Q: What does PBEsol give for Co₅Cu₃ in Fmm2 (-0.5% biaxial strain parallel to (010))?
A: The length of lattice vector a is 4.903 angstrom, the unit-cell parameter b is 8.163 angstrom, the length of lattice vector c is 8.536 angstrom, the crystallographic density D_x is 9.436 g/cc, the avg. NN distance r_NN is 2.445 angstrom and the distance from copper to the closest atom in its first coordination shell is 2.440 angstrom.

Q: What does PBEsol give for monoclinic Sr₂ZnWO₆ (uniaxial strain ∥ [010]: +0.75%)?
A: The length of lattice vector a is 5.605 angstrom, the unit-cell parameter b is 5.649 angstrom, the length of lattice vector c is 9.671 angstrom, the crystallographic density D_x is 6.923 g/cc, the avg. NN distance r_NN is 2.058 angstrom and the distance from tungsten to the closest atom in its first coordination shell is 1.924 angstrom.
Measurements on Sr2ZnWO6 (P21/c) find a = 5.632 Å (powder XRD, on the paper's own axes).

Q: What does PBEsol give for SnCSi2O8 in P3m1 (at 6 GPa)?
A: The length of lattice vector a is 5.202 angstrom, the length of lattice vector c is 8.599 angstrom, the crystallographic density D_x is 2.595 g/cc, the avg. NN distance r_NN is 1.514 angstrom, the distance from oxygen to the closest atom in its first coordination shell is 1.353 angstrom and the distance from O to its farthest first-shell neighbor is 1.594 angstrom.

Task: estimate the PBE+U result for Be₄EuCo₄ in P4₂/nmc.
Answer: length of lattice vector a 5.278 angstrom and length of lattice vector c 7.554 angstrom

Q: What does PBEsol give for Ti₂CoNi₃Si₆ in Amm2?
A: The length of lattice vector a is 3.833 angstrom, the unit-cell parameter b is 11.05 angstrom, the length of lattice vector c is 7.698 angstrom, the crystallographic density D_x is 5.087 g/cc, the avg. NN distance r_NN is 2.336 angstrom and the distance from nickel to the closest atom in its first coordination shell is 2.332 angstrom.

Q: What does PBE+U give for Pb₃Cr₂O₆ in R3̄c?
A: The length of lattice vector a is 10.23 angstrom and the length of lattice vector c is 10.81 angstrom.

Q: What does PBEsol give for MgHfTi2 in Pmm2 (at 8 GPa)?
A: The length of lattice vector a is 2.871 angstrom, the unit-cell parameter b is 4.715 angstrom, the length of lattice vector c is 5.157 angstrom, the crystallographic density D_x is 7.102 g/cc, the avg. NN distance r_NN is 2.871 angstrom and the average distance from the Ti site to its 12 nearest neighbors is 2.912 angstrom.

Task: estimate the PBE result for a freestanding sheet of WMo₂Re₂S₁₀.
Answer: length of lattice vector a 3.129 angstrom, unit-cell parameter b 28.32 angstrom, avg. NN distance r_NN 2.392 angstrom, z_max − z_min of the atomic positions 3.230 angstrom, distance from rhenium to the closest atom in its first coordination shell 2.357 angstrom and distance from Re to its farthest first-shell neighbor 2.476 angstrom

Task: estimate the PBE+D3(BJ) result for MoReS₂Te₂ in P3m1.
Answer: length of lattice vector a 3.282 angstrom, length of lattice vector c 25.97 angstrom, crystallographic density D_x 8.245 g/cc, avg. NN distance r_NN 2.531 angstrom, distance from molybdenum to the closest atom in its first coordination shell 2.430 angstrom and distance from Mo to its farthest first-shell neighbor 2.689 angstrom

Q: What does PBEsol give for LiCuS in F-43m?
A: The length of lattice vector a is 5.484 angstrom, the crystallographic density D_x is 4.130 g/cc and the avg. NN distance r_NN is 2.375 angstrom.

Task: estimate the PBEsol result for Sc₃AlN₄ in R3̄m (uniaxial strain ∥ [0001]: -0.8%).
Answer: length of lattice vector a 3.104 angstrom, length of lattice vector c 59.93 angstrom, crystallographic density D_x 4.340 g/cc, avg. NN distance r_NN 2.173 angstrom, distance from aluminum to the closest atom in its first coordination shell 2.110 angstrom and distance from Al to its farthest first-shell neighbor 2.112 angstrom

Task: estimate the PBE result for TaNbC in P3m1 (uniaxial strain ∥ [11̄00]: -1.2%).
Answer: length of lattice vector a 3.104 angstrom, length of lattice vector c 24.95 angstrom, crystallographic density D_x 11.31 g/cc, avg. NN distance r_NN 2.183 angstrom, distance from niobium to the closest atom in its first coordination shell 2.182 angstrom and distance from Nb to its farthest first-shell neighbor 2.203 angstrom

Q: What does PBE+D3(BJ) give for BiSbSTe₂ in Cm?
A: The length of lattice vector a is 19.59 angstrom, the unit-cell parameter b is 4.194 angstrom, the length of lattice vector c is 7.274 angstrom, the crystallographic density D_x is 6.924 g/cc, the avg. NN distance r_NN is 2.917 angstrom and the conventional unit cell angle β is 97.36 deg.

Task: estimate the r2SCAN result for HfZrN2 in Pmmn (+1% biaxial strain in the (001) plane).
Answer: length of lattice vector a 3.192 angstrom, unit-cell parameter b 5.503 angstrom, length of lattice vector c 5.450 angstrom, crystallographic density D_x 10.33 g/cc, avg. NN distance r_NN 2.260 angstrom and distance from hafnium to the closest atom in its first coordination shell 2.246 angstrom

Q: What does PBE give for B₂NP in R3m (+1% biaxial strain parallel to (0001))?
A: The length of lattice vector a is 2.943 angstrom, the length of lattice vector c is 14.44 angstrom, the crystallographic density D_x is 3.063 g/cc, the avg. NN distance r_NN is 1.701 angstrom, the distance from phosphorus to the closest atom in its first coordination shell is 1.865 angstrom and the distance from P to its farthest first-shell neighbor is 1.962 angstrom.

Task: estimate the PBE result for GaAlN₂ in Cm (-2.4% biaxial strain parallel to (100)).
Answer: length of lattice vector a 11.70 angstrom, unit-cell parameter b 3.098 angstrom, length of lattice vector c 5.359 angstrom, crystallographic density D_x 4.798 g/cc, avg. NN distance r_NN 1.891 angstrom and distance from nitrogen to the closest atom in its first coordination shell 1.870 angstrom

Task: estimate the PBEsol result for InGaO₃ in R3c (+1.6% biaxial strain parallel to (0001)).
Answer: length of lattice vector a 5.346 angstrom, length of lattice vector c 13.61 angstrom, crystallographic density D_x 6.878 g/cc, avg. NN distance r_NN 1.993 angstrom, distance from indium to the closest atom in its first coordination shell 2.132 angstrom and distance from In to its farthest first-shell neighbor 2.262 angstrom

Q: What does PBEsol give for Ti3IrSi4 in Pm?
A: The length of lattice vector a is 4.897 angstrom, the unit-cell parameter b is 3.762 angstrom, the length of lattice vector c is 6.138 angstrom, the crystallographic density D_x is 6.584 g/cc, the avg. NN distance r_NN is 2.472 angstrom and the conventional unit cell angle β is 91.58 deg.

Task: estimate the PBE+D3(BJ) result for HfZrV₂S₈ in P2/m (opposite spins on successive (001) layers).
Answer: length of lattice vector a 5.926 angstrom, unit-cell parameter b 3.412 angstrom, length of lattice vector c 11.18 angstrom, crystallographic density D_x 4.614 g/cc and avg. NN distance r_NN 2.412 angstrom

Task: estimate the PBEsol result for corundum V₂O₃ in R3̄c (+1.5% biaxial strain parallel to (0001)).
Answer: length of lattice vector a 4.852 angstrom, length of lattice vector c 14.04 angstrom, crystallographic density D_x 5.217 g/cc, avg. NN distance r_NN 1.957 angstrom, distance from oxygen to the closest atom in its first coordination shell 1.957 angstrom and distance from O to its farthest first-shell neighbor 2.023 angstrom
In experiments on unstrained V2O3 (corundum, R-3c), the density is 4.87 g/cm³ (given as specific gravity). In experiments on unstrained V2O3 (karelianite, R-3c), a = 4.99, c = 13.98 Å.

Q: What does PBE give for Mn₃Ni₄Ge₄ in Immm?
A: The length of lattice vector a is 3.720 angstrom, the unit-cell parameter b is 6.673 angstrom and the length of lattice vector c is 12.14 angstrom.

Q: What does r2SCAN give for LaInN₂ in P4/mmm (under 12 GPa)?
A: The length of lattice vector a is 3.489 angstrom, the length of lattice vector c is 4.876 angstrom, the crystallographic density D_x is 7.880 g/cc, the avg. NN distance r_NN is 2.438 angstrom, the distance from indium to the closest atom in its first coordination shell is 2.438 angstrom and the distance from In to its farthest first-shell neighbor is 2.467 angstrom.

Task: estimate the PBE result for HfCr₁₂Al₃ in P4/mmm.
Answer: length of lattice vector a 4.219 angstrom and length of lattice vector c 12.10 angstrom

Task: estimate the PBEsol result for 14H-SiC (under 7.5 GPa).
Answer: length of lattice vector a 3.046 angstrom, length of lattice vector c 34.86 angstrom, crystallographic density D_x 3.327 g/cc, avg. NN distance r_NN 1.865 angstrom, distance from carbon to the closest atom in its first coordination shell 1.864 angstrom and distance from C to its farthest first-shell neighbor 1.873 angstrom
Measurements on SiC (P3m1) at ambient pressure find a = 3.08, c = 35.277 Å (diffraction). Measurements on SiC (moissanite (hexagonal), P63mc) at ambient pressure find a density of 3.2 g/cm³.